First-principles data

When CdI2-type hafnium diselenide is calculated with PBE+D3(BJ), the atomic volume is 24 Å3/atom. When magnesium telluride [P6_3mc, no. 186] is calculated with PET-OMat-S (machine-learned potential), the atomic volume is 35 Å3/atom. When Pb2SnSe2Te [Imm2] is calculated with GGA-PBEsol, the atomic volume is 29 Å3/atom. When GeSi3C4 [P3m1] (-1.5% biaxial strain in the (0001) plane) is calculated with PET-OMat-S (machine-learned potential), the atomic volume is 11 Å3/atom. When 33R-silicon carbide [R3m, no. 160] (ε_[11-20] = -1.5%, uniaxial) is calculated with r2SCAN meta-GGA, the atomic volume is 10 Å3/atom. Experimentally, unstrained SiC (P3m1) has a volume of 10.33 Å³/atom (diffraction). When ordered K1.5Li0.5O [Pn-3m, no. 224] is calculated with GGA-PBEsol, the atomic volume is 19 Å3/atom. We ran PET-OMat-S+D3(BJ) (machine-learned potential) on AlY2Sc2N5 [R3m, no. 160] (at a pressure of 10 GPa) and found that its atomic volume is 11 Å3/atom. We ran PET-OMat-S (machine-learned potential) on Ir6ReV [P-6m2, no. 187] (biaxial ε∥ = +0.75%, (10-10) plane) and found that its atomic volume is 14 Å3/atom. When NaCu2 [Fd-3m] is calculated with GGA-PBEsol, the atomic volume is 15 Å3/atom. When Ga5In2As7 [R3m, no. 160] (biaxial ε∥ = +1%, (0001) plane) is calculated with DFT-LDA, the atomic volume is 24 Å3/atom. We ran GGA-PBE on TaHf [Cmmm, no. 65] and found that its atomic volume is 20 Å3/atom. We ran GGA-PBEsol on spinel silicon nitride and found that its atomic volume is 8 Å3/atom. Experimentally, Si3N4 (P63/m) has a volume of 10.39 Å³/atom (150 K, diffraction). When ordered InAs0.5P0.5 [P3m1, no. 156] is calculated with r2SCAN meta-GGA, the atomic volume is 27 Å3/atom. When HgZn5Se2Te4 [P3m1, no. 156] is calculated with GGA-PBE, the atomic volume is 29 Å3/atom. When MoCo6Si6 [P6/mmm, no. 191] is calculated with PET-OMat-S (machine-learned potential), the atomic volume is 12 Å3/atom. We ran MACE-MPA-0+D3(BJ) (machine-learned potential) on Sn5MgO6 [P4mm, no. 99] (biaxial ε∥ = +2.4%, (001) plane) and found that its atomic volume is 18 Å3/atom. When ordered Mo0.25W0.75S2 [R3m, no. 160] is calculated with DFT-LDA, the atomic volume is 17 Å3/atom. When NiAs-type molybdenum mononitride [P6_3/mmc, no. 194] (ε_[0001] = -1.2%, uniaxial) is calculated with GGA-PBEsol, the atomic volume is 10 Å3/atom. Experiment gives unstrained MoN (P63mc) a volume of 10.01 Å³/atom (diffraction). When AuNi4Co2Fe [Pmm2, no. 25] (biaxial ε∥ = +1%, (100) plane) is calculated with MACE-MPA-0 (machine-learned potential), the atomic volume is 12 Å3/atom. We ran GGA-PBEsol on Sr2TiHfO6 [I4/m] and found that its atomic volume is 13 Å3/atom. We ran MACE-MPA-0 (machine-learned potential) on Nb3HfO8 [Immm, no. 71] (at a pressure of 3 GPa) and found that its atomic volume is 12 Å3/atom. We ran PET-MAD-S 1.6 (machine-learned potential) on SnSi2Ge3 [Cc, no. 9] (biaxial ε∥ = -0.75%, (001) plane) and found that its atomic volume is 23 Å3/atom. When SnAgCu2 [Fm-3m, no. 225] is calculated with GGA-PBEsol, the atomic volume is 15 Å3/atom. We ran GGA-PBE on Pd3Cr3C [I-42d, no. 122] and found that its atomic volume is 13 Å3/atom. We ran optB88-vdW on B2NP [Cmm2, no. 35] and found that its atomic volume is 13 Å3/atom. We ran DFT-LDA on HgNa4As2 [R-3m, no. 166] and found that its atomic volume is 26 Å3/atom. We ran PET-OMat-S (machine-learned potential) on Ga4Au3Ba [P4/mmm, no. 123] and found that its atomic volume is 22 Å3/atom. We ran GGA-PBE on ordered AlP0.5Sb0.5 [R3m, no. 160] (biaxial ε∥ = +0.8%, (0001) plane) and found that its atomic volume is 26 Å3/atom. We ran DFT-LDA on Al3N2P [P3m1, no. 156] and found that its atomic volume is 13 Å3/atom. We ran PBE+D3 on ordered Mg0.5Zn0.5O [Cmmm, no. 65] and found that its atomic volume is 13 Å3/atom. When TiTaSi [F-43m, no. 216] is calculated with MS2, the atomic volume is 19 Å3/atom. When AlGaInSb3 [Cm, no. 8] is calculated with r2SCAN meta-GGA, the atomic volume is 31 Å3/atom.